Computed values

At the HSE06+D3 level, AuAlSnTe4 (Imma) shows a formation energy of -0.21 eV per atom.
According to r²SCAN+DMFT at 600 K with a fixed double counting, orthorhombic Co₂P has a resistivity change with the assumed scattering rate scaled by 0.1 of 66 %.
According to DFT-r2SCAN, the (111) surface of Ra6ThO8 (Fm-3m) has a surface formation energy of 0.61 J/m2.
According to a learned potential, on a structure that the potential relaxed and DFT didn't, cubic GeTe₃ (Im-3m, No. 229) has a V_MLIP (MLIP-relaxed geometry, not DFT-relaxed) of 28.80 Å^3/atom, a MLFF formation energy E_form of the MLFF-optimised structure without DFT re-optimisation of 0.063 eV per atom and a ΔE_MLIP vs. competing phases (MLIP-relaxed, not DFT-relaxed) of 102 meV atom⁻¹.
At the HSE06+D3 level, PbSbSeSF (C2/m) shows a formation energy of -0.95 eV per atom.
At the HSE06+D3 level, hexagonal Br₂ClCs (P6₃/mmc, No. 194) shows a computed minimum direct band gap of 2.52 eV, a computed band gap with SOC of 2.48 eV, a crystal density of 4.25 g/cc and an energy above the convex hull of competing phases of 83 meV atom⁻¹.
According to DFT-r2SCAN, orthorhombic BaBe₂O₇Si₂ (Pmn2₁, No. 31) has a magnetic moment per atom of 0.00 μB per atom.
At the r²SCAN+U level, tetragonal Cu₂HgO₂ (P4₁2₁2, No. 92) shows a magnetic moment per atom of 0.00 μB per atom.
According to DFT-r2SCAN, tetragonal Be₄Sb₂SiTe₃ (I-4m2, No. 119) has a rigidity modulus of 43 GPa and an elastic modulus (E) of 105 GPa.
According to an index that was given by hand, trigonal Al₃LiS₁₄Y₆ (P3, No. 143) (gap: HSE06, wavelength: 193, period: 100, width: 30, height: 150) (remark: with an index that was given by hand) has a polarization extinction ratio (PER) of the wire grid at 193 nm of 51.8 dB, a WGP transmittance at 193 nm of 27 %, a film n at 193 nm of 2.24 and an imaginary part of the film's refractive index at 193 nm of 1.19.
According to r²SCANh, tetragonal BeF₄NTa (P4/nmm, No. 129) (remark: without LO-TO splitting) has a maximum zone-center phonon frequency (no LO-TO splitting) of 868 1/cm.
According to DFT-r2SCAN, monoclinic B₅CN₄ (C2/m, No. 12) has a formation energy of -1.00 eV per atom.
At the DFT-r2SCAN level, orthorhombic Ca₂N (Pbcn, No. 60) shows a formation energy of -0.71 eV per atom.
According to DFT-HSE06, monoclinic O₁₁Ti₄W (C2/m, No. 12) has a computed energy gap of 3.18 eV.
At the DFT-r2SCAN level, orthorhombic AuO₈Ta₃ (Ibam, No. 72) shows a crystal density of 10.55 g/cc, an energy above the convex hull of competing phases of 66 meV atom⁻¹ and an E_coh of 6.82 eV per atom.
According to DFT-r2SCAN, Zr4C3 (C2/c) has an atomic volume of 15.0 Å^3/atom.
According to Meep, on r²SCAN+U with the gap of HSE06, orthorhombic O₅SrV₂ (Pmmn, No. 59) has a wire grid polariser extinction ratio (ER) at 365 nm of 0.6 dB and a transmittance of the wire-grid polarizer at 365 nm of 95 %.
According to DFT-r2SCAN, a (010)-oriented orthorhombic AsBe₂N₃ surface (Imm2, No. 44) has a VBM depth below vacuum of 6.34 eV.
According to DFT-r2SCAN, tetragonal AgInSe₄Zn₂ (I-42m, No. 121) has an atomic volume of 25.2 Å^3/atom.
At the DFT-r2SCAN level, D019 Fe3Sn (P63/mmc) shows a max. atomic moment of 2.78 Bohr magnetons, a saturation magnetic polarisation J_s of 1.64 T, a spin polarization ratio at the Fermi energy (absolute value) of 31 % and a magnetic energy difference ΔE = E_other − E_FM (lowest-energy other order) of 49 meV per magnetic atom. In experiments on it, the ordered moment is 2.2 μB (for Fe, saturation magnetisation) and the saturation magnetisation is 1.48 T (300 K).
At the DFT-r2SCAN level, hexagonal OZr shows a magnetic moment per atom of 0.00 μB per atom.
According to DFT-r2SCAN, alpha-Al₂S₃ (P6₁, No. 169) has a lattice contribution to the thermal conductivity at 300 K, maximized over direction (Boltzmann equation, r2SCAN functional) of 8.17 W m⁻¹ K⁻¹.
At the r²SCAN+rVV10 level, tetragonal HgIn₂Mg (P4/mmm, No. 123) shows a computed energy gap of 0.00 eV.
At the DFT-r2SCAN level, Sc2Tc3Rh (P63/mmc) shows a rigidity modulus of 65 GPa and an elastic modulus (E) of 175 GPa.
At the r²SCAN+rVV10 level, the (10-14) surface of K2NaMoO3F3 (R3) shows a surface formation energy of 0.63 J/m2.
At the DFT-r2SCAN level, Ba3Au2Al2O5 (I213) (temperature: 300) shows a lattice thermal conductivity along the most conductive direction at 300 K (r2SCAN) of 1.06 W m⁻¹ K⁻¹, an isotopically pure average lattice thermal conductivity at 300 K (r2SCAN, BTE) of 1.11 W m⁻¹ K⁻¹, a proportion of heat-carrying phonon scattering due to four-phonon interactions in an r2SCAN BTE calculation at 300 K of 6.0 %, a mean free path above which phonons carry half of the heat at 300 K (Boltzmann transport, r²SCAN) of 5.7 nm, an a-axis lattice thermal conductivity at 300 K (r2SCAN, phonon BTE) of 1.06 W m⁻¹ K⁻¹ and a lattice thermal conductivity along the b axis at 300 K (BTE, r2SCAN) of 1.06 W m⁻¹ K⁻¹.
According to DFT-r2SCAN, tetragonal CrLu₂O₁₂Th₃ (P-42m, No. 111) has a computed energy gap of 2.44 eV.
According to r²SCAN+rVV10, Bi(IO3)(SO4) (P21/c) has a highest zone-centre vibrational wavenumber excluding the longitudinal-optical (LO) shift of 1247 1/cm, a Raman shift of the strongest line from 700 to 1400 cm⁻¹ of 802 1/cm, a Raman scattering efficiency of the strongest peak in the 700–1400 cm⁻¹ range of 721.4 10⁻⁹ per cm and steradian, a Raman area ratio A_peak/A_total (strongest peak within 700–1400 cm⁻¹ over full spectrum) of 30 % and a total Raman scattering efficiency in the 700–1400 cm⁻¹ range (excluding LO modes) of 1210.3 10⁻⁹ per cm and steradian.
According to Boltzmann equation in r²SCAN, monoclinic O₆Sr₃W (P2₁/c, No. 14) has a fraction of the phonon thermal conductivity carried by interband tunneling at 300 K (r2SCAN BTE) of 27.29 %, a κ_L,max/κ_L,min at 300 K (r2SCAN, BTE) of 1.15, a 300 K lattice thermal conductivity (LTC) in the lowest-κ direction from r2SCAN Boltzmann transport calculations of 1.64 W m⁻¹ K⁻¹, an average relative linewidth ⟨Γ/ω⟩ at 300 K from the r2SCAN phonon Boltzmann equation of 5.04 % and an average κ_L (r2SCAN, 300 K) of 1.7 W m⁻¹ K⁻¹.
According to DFT-r2SCAN, ZrGe (Pnma) has an atomic volume of 18.8 Å^3/atom.
According to DFT-HSE06, zinc-blende MnSe (F-43m) has a computed minimum direct band gap of 3.26 eV and a computed band gap with SOC of 3.21 eV. Experiment gives MnSe (F-43m) a band gap of 3.4 eV (film).
At the r²SCAN+U level, monoclinic Cu₅O₁₀V₂ (P2₁/c, No. 14) shows an atomic volume of 11.6 Å^3/atom. Measurements on it find a volume of 11.50 Å³/atom (diffraction).